First-principles data

wurtzite beryllium telluride was studied in PBEsol+D3(BJ), where its calculated smallest direct gap equals 2.842 eV. When BeTe (F-43m) is measured, the smallest direct gap is 4.1 eV (298 K).
rhombohedral CaO₆Sc₂Ti (R3, #146) was studied in HSE12, where its calculated smallest direct gap equals 5.768 eV.
Within GGA-PBEsol, InGa2AlP4 (P-42m) (-0.5% biaxial strain in the (001) plane) is found to have a calculated smallest direct gap of 1.437 eV.
cubic BiHgNaSr (F4̄3m, #216) was studied in r²SCAN, where its calculated smallest direct gap equals 0.675 eV.
monoclinic ordered In₀.₇₅Al₀.₂₅P₀.₅Sb₀.₅ (Cm, #8) was studied in HSE, where its calculated smallest direct gap equals 0.814 eV and its hole mass (harmonic mean over directions) equals 0.147 m_e.
Within HSE, Sc3AlN4 (Cmmm) is found to have a calculated smallest direct gap of 1.321 eV.
Within GW (G0W0 from r2SCAN), HfGeO4 (Cmmm) (+3% biaxial strain in the (001) plane, other dimensions held) is found to have a calculated smallest direct gap of 3.389 eV.
trigonal Be₃S₅SeZn₃ (P3m1, #156) (+2% biaxial strain in (0001), no Poisson relaxation) was studied in r²SCAN, where its calculated smallest direct gap equals 2.845 eV.
Within PBE0, tetragonal lithium gallium telluride (P4̄m2, #115) is found to have a calculated smallest direct gap of 2.139 eV. Measurements on LiGaTe2 (chalcopyrite, I-42d) find a band gap of 2.31 eV.
monoclinic ordered ZnSe₀.₆S₀.₂Te₀.₂ (Cm, #8) (ε_biax = -1% in the (001) plane) was studied in r2SCAN0, where its calculated smallest direct gap equals 2.932 eV.
orthorhombic ordered TiPtSn₀.₇₅Si₀.₂₅ (Pmm2, #25) was studied in WC, where its calculated smallest direct gap equals 0.798 eV.
Within HISS, orthorhombic ordered In₀.₈Ga₀.₂N (Immm, #71) is found to have a calculated smallest direct gap of 1.811 eV. When In0.8Ga0.2N (alloy, P63mc) is measured, the band gap is 0.98 eV (film, 10 K, photoluminescence).
tetragonal rubidium azide (P4/mmm, #123) was studied in GGA-PBEsol, where its calculated smallest direct gap equals 3.714 eV.
Within HSE, orthorhombic phosphorus pentaselenide (Fdd2, #43) (constrained to the As₂Se₅ lattice) is found to have a calculated smallest direct gap of 2.998 eV.
Within rVV10, trigonal P₂Sn₂Te₅ (P3̄m1, #164) (remark: doubtful: the gap is so narrow that the bands may be crossed or inverted) is found to have a calculated smallest direct gap of 0.059 eV.
orthorhombic ordered Sc₀.₆₂₅Ga₀.₃₇₅N (Pmmm, #47) (constrained to the Sc₅In₃N₈ lattice) was studied in AM05, where its calculated smallest direct gap equals 0.696 eV.
Within GGA-PBEsol, rhombohedral ordered In₀.₅Al₀.₅P₀.₂₅As₀.₇₅ (R3m, #160) (shear strain of +2.25% between the [11̄00] and [112̄0] directions) is found to have a calculated smallest direct gap of 0.586 eV.
monoclinic BrCl (P2₁/c, #14) was studied in LDA, where its calculated smallest direct gap equals 1.078 eV.
Within DD-PBE0, orthorhombic LiNO₂ (Imm2, #44) is found to have a calculated smallest direct gap of 6.012 eV.
Within HLE17, trigonal silicon carbide (P3m1, #156) (+3% [112̄0] uniaxial strain) is found to have a calculated smallest direct gap of 3.691 eV. In experiments on unstrained SiC (3C, F-43m), the smallest direct gap is 6.0 eV (298 K).
Within HISS, trigonal LaRb₂S₄Sc (P3̄m1, #164) (constrained to the Rb₂YScS₄ lattice) is found to have a calculated smallest direct gap of 3.619 eV.
Within vdW-DF3-opt1, trigonal S₄Se₆Sn₄Ti (P3m1, #156) is found to have a calculated smallest direct gap of 0.359 eV.
tetragonal AgLa₂LiO₂Se₂ (P4̄m2, #115) was studied in HSE, where its calculated smallest direct gap equals 3.000 eV.
Within PBE0-1/3, CdHg2Zn3Te6 (Pmm2) is found to have a calculated smallest direct gap of 2.346 eV.